Calculated properties

compound & space group & system & theory & theoretical band gap [eV] & experimental value \\
\hline
monoclinic ordered In0.2Ga0.4Al0.4As(0 1 0) slab & Cm, monoclinic & 6.2 Å thick film & HSE06 & 0.99 & - \\
Cs2TiF6 & P-3m1 & - & HSE06 & 7.09 & - \\
SnGeS2 & P21/m & sheet, 2 layers & r2SCAN & 1.03 & - \\
rhombohedral YOF & R-3m & (0001) surface, 12.5 Å film & HSE06@PBE & 6.35 & bulk YOF (R-3m): band gap = 7.2 eV (powder) \\
monoclinic Al5AsIn2P2Sb4 & Cm, monoclinic & - & HSE06@PBE & 1.22 & - \\
pyrite-type F2Mg(0 0 1) slab & - & 10.0 Å thick film & PBEsol & 5.33 & bulk F2Mg (P42/mnm): optical gap = 11.8 eV (single crystal, approximate one-photon absorption edge) \\
monoclinic ordered Hf0.5Zr0.5GeO4 & Cm, monoclinic & - & PBE & 3.62 & - \\
monoclinic ordered Ta0.5Nb0.5OS & Cm, monoclinic & - & PBE+D3(BJ) & 0.00 & - \\
orthorhombic ordered Ga0.5Al0.5N & Pmn21, orthorhombic & - & GW (G0W0@PBE) & 4.37 & - \\
rhombohedral ordered Sc0.5Ga0.5N & R-3m, rhombohedral & - & PBEsol & 1.35 & - \\
rhombohedral ordered In0.5Ga0.5S0.5Se0.5 & R3m, rhombohedral & sheet, thickness of 3 layers & PBE0@PBE & 2.23 & - \\
ZrTiP2Cl2 & Pmm2 & - & LDA & 0.00 & - \\
In2AlAs3 & I-4m2 & (100) surface, 4.2 Å film & r2SCAN & 1.89 & - \\
orthorhombic ordered GaSe0.5S0.5(1 0 0) slab & Pmn21, orthorhombic & 7.5 Å thick film & HSE06@PBE & 2.07 & - \\
bct C & I4/mmm, tetragonal & - & LDA & 2.24 & C (diamond, Fd-3m): band gap = 5.4 eV (0 K) \\
GdPd3 & Pm-3m & (111) surface, 9.4 Å film & PBE & 0.00 & - \\
TiMo4 & Fmmm & (010) surface, 4.5 Å film & PBE & 0.00 & - \\
tetragonal O5SnZn4 & I-4, tetragonal & - & HSE06@PBE & 1.72 & - \\
monoclinic ordered Ge0.5Si0.5O2(1 0 0) slab & C2/m, monoclinic & 13.1 Å thick film & HSE06@PBE & 2.12 & - \\
wurtzite CdTe & P63mc, hexagonal & - & HSE06 & 1.58 & CdTe (P63mc): band gap = 1.47 eV (film, UV-Vis absorption) \\
mohite (Cu2S3Sn) & - & (0 1 0) face, 5.6 Å thick film & PBE & 0.00 & - \\
monoclinic CrPS4 & C2/m, monoclinic & sheet, thickness of 2 layers & LDA & 0.45 & bulk CrPS4 (C2/m): optical gap = 1.4 eV (optical absorption edge) \\
zinc blende CSn & - & - & HSE06 & 1.48 & - \\
hcp La & P63/mmc & (10-10) surface, 12.7 Å film & PBE & 0.00 & bulk La (phase not stated): band gap = 0 eV (a metal, no gap) \\